## Sn2GeSiTe8 in Pmmm
DFT (r2SCAN) results
enthalpy of formation: 0.19 eV atom⁻¹

## SiGe in P-6m2, -1.5% biaxial strain in the (10-10) plane, other dimensions held
GFN1-xTB (tight binding) results
strain-induced change in total energy: 6.211 meV/atom
half-trace of the in-plane stress tensor (compression negative): -2.972 GPa

## tetragonal SrSc2NiO5 (strontium scandium nickel oxide) in I4/mcm
PBE+U results
enthalpy of formation: -3.01 eV atom⁻¹

## trigonal ordered Ge0.25Si0.75 in P3m1
PET-OMat-S (machine-learned potential) results
bulk modulus K: 77 GPa

## cubic CaVO3 in Pm-3m, at 3 GPa
DFT (r2SCAN) results
remark: doubtful
net magnetic moment μ: 0.19 Bohr magnetons per atom

## Ta2Ni in I4/mcm, on the lattice of Zr2Ni
DFT (PBE) results
density of states N(E) averaged over approximately E_F ± 0.2 eV: 1.166 states/eV per atom

## trigonal PbZnSeTe in P3m1
DFT (PBEsol) results
enthalpy of formation: -0.32 eV atom⁻¹

## C15 CaAl2 in Fd-3m, at 1 GPa
DFT (r2SCAN) results
density of states N(E) averaged over approximately E_F ± 0.2 eV: 0.423 states/eV per atom

## monoclinic Ga3As2Sb in Pm
DFT (PBE) results
enthalpy of formation: -0.26 eV atom⁻¹

## willemite-II Si3N4
DFT (PBE) results
remark: doubtful: it includes the strain energy of another functional's geometry
energy relative to the P63/m phase: 81.50 meV/atom

## orthorhombic WVO4 (tungsten vanadium oxide) in Pmma, uniaxial strain ∥ [100]: -0.5%
DFT (PBE) results
a-axis length: 5.779 Å
lattice constant b: 3.941 Å
unit-cell parameter c: 9.191 Å
crystal density: 4.740 g/cm^3
mean distance to the closest neighbouring atom: 1.871 Å
minimum first-shell coordination distance d_min of W: 1.882 Å

## monoclinic SrBeS4 (strontium beryllium sulfide) in P2_1/c
PET-MAD-S 1.6 (machine-learned potential) results
remark: doubtful: it relaxed to a cell whose proportions differ from the given one's by over 8%
bulk modulus K: 32 GPa

## rhombohedral InTe (indium telluride) in R3m
PBE+D3(BJ) results
volume per atom: 35.2 A^3/atom
observed: InTe (Fm-3m): volume = 29.22 Å³/atom (diffraction)

## orthorhombic IrGe (iridium germanide) in Pnma, +1% biaxial strain parallel to (001)
optB88-vdW results
volume per atom: 16.5 A^3/atom
observed: unstrained IrGe (Pnma): volume = 15.37 Å³/atom (diffraction)

## orthorhombic SrAg2ZrS4 (strontium silver zirconium sulfide) in Cmm2
DFT (r2SCAN) results
calculated E_gap: 1.07 eV

## m-Ni4B3
DFT (PBE) results
minimum first-shell coordination distance d_min of B: 1.872 Å
distance from boron to the furthest atom in its first coordination sphere: 2.137 Å

## monoclinic CaHBO3 in P2_1/c, +1% biaxial strain parallel to (001)
DFT (PBE) results
distance from calcium to the furthest atom in its first coordination sphere: 2.439 Å
out-of-plane strain ε_⊥ for the (001) orientation: -1.201 %

## rhombohedral AlBNSb in R3m
DFT (PBEsol) results
crystal density: 5.002 g/cm^3
mean distance to the closest neighbouring atom: 1.842 Å
a-axis length: 3.397 Å
unit-cell parameter c: 17.29 Å
average distance from the Sb site to its 3 nearest neighbors: 2.214 Å

## tetragonal VMo4Si10 (vanadium molybdenum silicide) in I4/mmm, at 7.5 GPa
DFT (PBEsol) results
volume per atom: 12.7 A^3/atom

## tetragonal BiSc2InN4 (bismuth scandium indium nitride) in P4/mmm
DFT (PBE) results
density of states N(E) averaged over approximately E_F ± 0.2 eV: 0.124 states/eV per atom
Voigt–Reuss–Hill shear modulus: 94.64 GPa
VRH-averaged elastic modulus E: 235.9 GPa
C11: 286.6 GPa
C12: 92.08 GPa
C13: 92.86 GPa

## orthorhombic TiAu intermetallic in Pmma, at 9 GPa
DFT (PBEsol) results
a-axis length: 4.545 Å
lattice constant b: 2.783 Å
unit-cell parameter c: 4.869 Å
crystal density: 13.20 g/cm^3
mean distance to the closest neighbouring atom: 2.752 Å
average distance from the Au site to its 12 nearest neighbors: 2.792 Å
observed: TiAu (Pmma): a = 4.6, b = 2.93, c = 4.85 Å (powder, X-ray diffraction, on the paper's own axes)

## cubic SnSi2 (tin silicide) in Fm-3m
DFT (PBE) results
density of states N(E) averaged over approximately E_F ± 0.2 eV: 0.589 states/eV per atom
average Fermi velocity: 11.07 10⁵ m/s

## tetragonal Li2InSb (lithium indium antimonide) in P4/mmm
DFT (PBEsol) results
remark: doubtful: the k-mesh, or the interpolation on it, may be too coarse
volume per atom: 19.8 A^3/atom

## cubic TiO2 (titanium oxide) in Fd-3m, +0.75% biaxial strain parallel to (001)
DFT-LDA results
remark: without LO-TO splitting
top zone-centre optical mode: 1006 cm-1
observed: unstrained TiO2 (rutile, P42/mnm): highest zone-centre phonon = 826 cm⁻¹ (B2g, highest Raman-active mode)